Formula & Symmetry & Case & Method & Remark & Result & lab value \\
\hline
monoclinic ZrSn2S2Se4 & C2/m & two-dimensional (2D) nanosheet, N = 2 layers & LDA & - & E_vac − E_CBM 5.89 eV & - \\
cubic V-Pd compound VPd12 & Im-3 & zinc on the palladium site (Zn_Pd), substituted fraction x = 1/24 & r2SCAN & - & ΔE_sub -1.25 eV & - \\
PbVAsO6 & P312 & - & SevenNet-0 (machine-learned potential) & - & compression modulus 96 GPa & - \\
tetragonal BPSe4 & I-4 & neutral antisite selenium on the boron sublattice (SeB), 30-site supercell & WC & - & calculated HOMO-LUMO gap 0.000 eV & - \\
cubic Zn-Cu compound ZnCu & Fd-3m & - & HSE06 & - & average volume per atom 13.1 A^3/atom & ZnCu (Pm-3m): volume = 12.77 Å³/atom (diffraction) \\
Co-Pt-Al compound Co2PtAl3 & - & thin (110)-oriented layer, approximately 8 Å thick, indexed in the unit cell of the ordered structure & r2SCAN & - & average DOS within approximately ±0.2 eV of the Fermi level 0.402 states/eV per atom; spin polarization near the Fermi level -29.14 %; largest single-site spin moment (m_max) 1.214 Bohr magnetons & - \\
orthorhombic Ba-In-Ga compound Ba5InGa2 & Fmmm & - & r2SCAN & - & average DOS within approximately ±0.4 eV of the Fermi level 1.024 states/eV per atom & - \\
monoclinic ScBr2I & C2/m & two-dimensional (2D) nanosheet, 1L & LDA & - & E_vac − E_CBM 4.26 eV & - \\
rhombohedral La-Rh-Zn compound La2Rh3Zn & R-3m & neutral hydrogen interstitial defect (H_i), 24-site supercell & r2SCAN+rVV10+SOC & - & average DOS within approximately ±0.4 eV of the Fermi level 0.424 states/eV per atom & - \\
hexagonal Ta2Mn3Ge (tantalum manganese germanide) & P63/mmc & neutral germanium vacancy (VGe), 36-site supercell & r2SCAN+rVV10 & - & average DOS within approximately ±0.4 eV of the Fermi level 0.843 states/eV per atom; spin polarization near the Fermi level 3.21 %; M_tot per cell 27.15 Bohr magnetons; largest single-site spin moment (m_max) 2.321 Bohr magnetons & - \\
rhombohedral La2RuSi (lanthanum ruthenium silicide) & R3m & neutral interstitial ruthenium (Ru_i), 28-site supercell & SG4 & doubtful: the average over energy may be far from the value at the Fermi level itself, and can even change the other way & average DOS within approximately ±0.4 eV of the Fermi level 1.000 states/eV per atom & - \\
ZrNi2Sn & P63/mmc & - & PET-OMat-S (machine-learned potential) & - & average volume per atom 16.1 A^3/atom & ZrNi2Sn (Fm-3m): volume = 15.38 Å³/atom (diffraction) \\
Sc6NbO12 & R-3 & neutral Sc vacancy, 38-atom cell & PBEsol & - & average DOS within approximately ±0.4 eV of the Fermi level 0.341 states/eV per atom & - \\
SrWO4 & Cmc21 & (010) surface, 14.5 Å film & r2SCAN & - & specific surface energy 0.39 J/m2 & - \\
MgZnGa4O8 & C2/m & neutral Ga vacancy (4-fold site), 28-atom cell, from the pure elements & r2SCAN+rVV10 & - & defect formation enthalpy ΔHf 9.56 eV & - \\
orthorhombic KLiCu2Cl4 (potassium lithium copper chloride) & I222 & (001)-oriented surface, 16.0 Å slab & HISS & - & calculated bandgap energy 4.53 eV & - \\
monoclinic SrGeV2O8 (100) surface & C2/m & 12.6 Å slab & HSE06 & - & calculated bandgap energy 2.45 eV & - \\
Cd3HgS4 & Amm2 & - & PBEsol & - & θD from the mean sound velocity 201.3 K & - \\
monoclinic Sc-Fe compound Sc5Fe (100) surface & C2/m & 10.2 Å slab & PET-OMat-S (machine-learned potential) & - & specific surface energy 0.78 J/m2 & - \\
tetragonal LaRhPdP2 (lanthanum rhodium palladium phosphide) & P4/nmm & (100)-oriented surface, 4.2 Å slab & rVV10 & - & average DOS within approximately ±0.2 eV of the Fermi level 0.879 states/eV per atom & - \\
tetragonal Cr-Ru-Al compound CrRu5Al4 & P4/mmm & - & AM05 & - & net magnetization 0.10 Bohr magnetons per atom & - \\
monoclinic Ga8Al4As2BiSb9 & Cm & long dopant–dopant distance & r2SCAN & - & pair interaction energy (negative = attractive) -0.094 eV & - \\
In3GaSb4 & Pmm2 & neutral Sb vacancy (next to 1 Ga and 3 In), 32-atom cell, from the pure elements & HSE06 & doubtful: it includes the strain energy of another functional's geometry & defect formation enthalpy ΔHf 2.91 eV & - \\
monoclinic MgPb2I6 (magnesium lead iodide) & C2/m & - & vdW-DF-C09 & - & mh* (harmonic average over directions) 0.781 m₀ & - \\
orthorhombic Ni-Pd-Cu compound Ni2Pd2Cu & Cmcm & - & EAM (force field) & - & average volume per atom 12.9 A^3/atom & - \\
CuIn2Se3Cl & Cm & (010) surface, 10.2 Å film & r2SCAN & - & IP 5.49 eV & - \\
LaPdIn4Ga2 & P4/mmm & neutral O interstitial, 32-atom cell, from the pure elements & MACE-MPA-0 (machine-learned potential) & - & defect formation enthalpy ΔHf -2.97 eV & - \\
NbRh & Pmma & Au substituting for Rh (site 1 of 2), 1 in 12 & r2SCAN+SOC & - & ΔE_sub 0.53 eV & - \\
SrPtAlGaSi & C2 & - & LDA & doubtful: it includes the strain energy of another functional's geometry & enthalpy of mixing ΔH_mix from the I4mm end members SrPtAl2Si and SrPtGa2Si 5.205 meV atom⁻¹ & - \\
TaSe2H & R3m & sheet, 1 layer & rev-vdW-DF2 & - & IP 6.23 eV & - \\
monoclinic TaWSSe3 & Cm & bromine on the selenium site (BrSe) (site 1 of 6), substituted fraction x = 1/12 & rev-vdW-DF2 & doubtful: it includes the strain energy of another functional's geometry & ΔE_sub -0.67 eV & - \\
tetragonal Ti-Pt compound TiPt8 & I4/mmm & - & v2-sregTM & - & average DOS within approximately ±0.2 eV of the Fermi level 0.915 states/eV per atom & - \\